Computed values

The Sn_{Zn} defect (site 3 of 3) in MgZn₃O₄ (magnesium zinc oxide) [Cm] (1 in every 18 substituted) was studied in DFT-PBEsol, where its lattice constant a equals 11.88 Å, its lattice constant b equals 3.268 Å, its lattice constant c equals 5.629 Å, its mean distance from the doped site to its 4 nearest neighbours equals 2.180 Å and its change in volume per atom equals 2.076 %. A sheet of BiAs2SbSe3Te3 was studied in DFT-HSE06, where its calculated band gap equals 1.01 eV. Within DFT-PBEsol, the C_{N} defect (next to 1 Al and 3 Ga) in InGaAlN₃ (indium gallium aluminum nitride) [P3m1] (doped with 5.56% carbon) is found to have a lattice constant a of 3.270 Å, a lattice constant c of 16.13 Å, a mean distance from the doped site to its 4 nearest neighbours of 1.975 Å and a change in volume per atom of 0.574 %. tetragonal Cs₂AgF₄ was studied in DFT-r2SCAN, where its calculated band gap equals 0.00 eV. Experiment gives Cs2AgF4 (phase not stated) an optical gap of 2.2 eV (optical absorption). The (110) face of Ti₂ZrCN₂ [I4mm] (film thickness 8.7 Å) was studied in DFT-r2SCAN, where its mean distance to the nearest neighbour equals 2.079 Å, its distance between the film's outermost nuclei equals 6.703 Å and its shortest distance between two atoms equals 1.973 Å. Within MACE-MPA-0 (machine-learned potential), YScInN₃ (yttrium scandium indium nitride) [Imm2] is found to have a shear modulus (Hill average) of 105.8 GPa, a Young's modulus (Hill average) of 263.4 GPa, a Poisson's ratio (Hill average) of 0.244, a longitudinal speed of sound in a polycrystal of 7.131 km/s, a transverse speed of sound in a polycrystal of 4.148 km/s and an elastic Debye temperature of 581.5 K. Within AM05, Ta3Mo5 [Im-3m] is found to have a density of states within about 0.4 eV of the Fermi level of 0.530 states/eV per atom. Within DFT-PBEsol, the S_{N} defect (site 3 of 4) in alpha-Si₃N₄ (1 in every 16 substituted) is found to have a lattice constant a of 7.861 Å, a lattice constant c of 5.720 Å, a mean distance from the doped site to its 3 nearest neighbours of 2.206 Å and a change in volume per atom of 3.179 %. KFe₂As₂ (potassium iron arsenide) [I4/mmm] was studied in AM05, where its net moment equals 0.27 μB per atom. The neutral Seᵢ defect in TiSSe [P3m1] (27-atom supercell) was studied in PBE+D3(BJ), where its largest shift of a host atom equals 0.412 Å. Hf₁₂CoAgBi₄ intermetallic [P6̄2m] was studied in DFT-PBE, where its energy of formation equals -0.19 eV per atom. Within revPBE, the Ti_{Zr} defect in Hf₃ZrO₈ (hafnium zirconium oxide) [P4̄m2] (1 in every 4 substituted) (remark: doubtful: it includes the strain energy of another functional's geometry) is found to have a substitution energy of 1.29 eV. Within DFT-PBE, Sr₂ZrRuO₆ (strontium zirconium ruthenium oxide) [C2/m] is found to have an energy of formation of -2.48 eV per atom. Within DFT-PBE, the (100) face of PtGe₂ (platinum germanide) [Pnnm] (film thickness 5.8 Å) (remark: doubtful: it includes the strain energy of another functional's geometry) is found to have a surface energy of 1.46 J/m². fcc K was studied in PW91, where its density of states within about 0.4 eV of the Fermi level equals 0.808 states/eV per atom. CsPbI₂Br perovskite [P4/mmm] was studied in DFT-r2SCAN, where its volume equals 47.8 Å³ per atom. Experimentally, CsPbI2Br (P21/m) has a volume of 48.16 Å³/atom (295 K, diffraction). Within DFT-r2SCAN, a free-standing 2D crystal of GeCrTe₃ [R3̄] (1-layer slab) is found to have a hole mass (harmonic mean over directions) of 0.204 m_e and a largest spin moment on one atom of 3.272 μB. The (100) face of SnGe (tin germanide) [Pmma] (H-capped slab of thickness 4.3 Å) was studied in DFT-PBEsol, where its ionization potential equals 4.86 eV. Within rVV10, the Fe_{Mo} defect in 2H-MoS₂ (1 in every 8 substituted) is found to have a net spin moment of the cell of 2 μB and a largest spin moment on one atom of 1.795 μB. Within PBE+D3, the neutral V_{C} defect in CSi₃ [P4̄m2] (32-atom supercell) is found to have a density of states within about 0.4 eV of the Fermi level of 0.233 states/eV per atom. Within PBE+D3(BJ), a sheet of 3R-NbS2 [R3m] (4 layers) is found to have a cleavage energy of 0.59 J/m². The (001) face of Ge₆Si [C2/m] (H-capped slab of thickness 9.2 Å) was studied in MACE-MPA-0 (machine-learned potential), where its surface energy relative to the bulk and H2 molecules equals 0.251 J/m². Within SevenNet-l3i5 (machine-learned potential), the (001) face of W₂MoSi₆ (tungsten molybdenum silicide) [C222] (film thickness 19.9 Å) is found to have a surface energy of 1.36 J/m². Within DFT-PBEsol, a neutral H interstitial in NiAl7 [C2/m] (32-atom cell) is found to have a density of states within about 0.4 eV of the Fermi level of 0.353 states/eV per atom. Zn₂SeS [Pmn2₁] was studied in DFT-PBE (remark: doubtful: it includes the strain energy of another functional's geometry), where its energy of formation equals -0.65 eV per atom. A free-standing 2D crystal of ZrTiSn₂S₈ (zirconium titanium tin sulfide) [P2] (N = 2 layers) was studied in PBE+D3(BJ), where its electron affinity equals 5.79 eV. The neutral V_{Sn} defect in SnSiO₄ [C222₁] (24-atom supercell) was studied in DFT-r2SCAN, where its net spin moment of the cell equals 4 μB and its largest spin moment on one atom equals 0.667 μB. The (110) surface of B2 RhAl [Pm-3m] (4.2 Å film) was studied in DFT (LDA), where its density of states within about 0.2 eV of the Fermi level equals 0.600 states/eV per atom. The (100) face of In₅As₄Sb [I4̄m2] (film thickness 6.6 Å) was studied in PBE+D3, where its electron affinity equals 4.36 eV. Within DFT-PBEsol, a neutral P vacancy in B3N2P [P3m1] (24-atom cell, from the pure elements) is found to have a defect formation energy of 1.95 eV. The (010) surface of SnSi2Ge3 [Imm2] (6.1 Å film, hydrogen-capped) was studied in DFT-r2SCAN, where its ionization potential equals 4.38 eV. Within WC, the O_{F} defect in matlockite-type SrFCl (doped with 25% oxygen) is found to have a net spin moment of the cell of 1 μB and a largest spin moment on one atom of 0.752 μB.